First-principles data

Ga2AlBP4 in R3m
functional: DFT-LDA
calculated direct band gap: 0.930 eV

MgSnO2 in I4mm
functional: GW (G₀W₀@PBE)
calculated direct band gap: 3.214 eV

ordered Ge₀.₂₅Si₀.₇₅O₂ in C2/m, No. 12, -1% biaxial strain in the (100) plane
functional: GLLB-SC
calculated direct band gap: 6.637 eV

A-type yttrium oxide in P-3m1, No. 164
functional: HSE06@PBE
calculated direct band gap: 6.368 eV
measured: Y2O3 (bixbyite, Ia-3): band gap = 5.5 eV

CaF2 in P42/mnm
functional: PW91
calculated direct band gap: 6.841 eV
measured: CaF2 (Fm-3m): smallest direct gap = 12.1 eV (far-UV reflectance)

Be₂InN₂Cl in P-6m2, No. 187
functional: GW (G₀W₀@LDA)
calculated direct band gap: 2.510 eV

diamond cubic silicon in Fd-3m, No. 227
functional: SCC-DFTB (tight binding)
calculated direct band gap: 1.268 eV
measured: smallest direct gap = 3.4 eV (300 K)

Li₂AgHF₂ in P-3m1, No. 164, -2.25% biaxial strain in the (0001) plane, other dimensions held
functional: r²SCAN+SOC
remark: doubtful: the gap is so narrow that the bands may be crossed or inverted
calculated direct band gap: 2.790 eV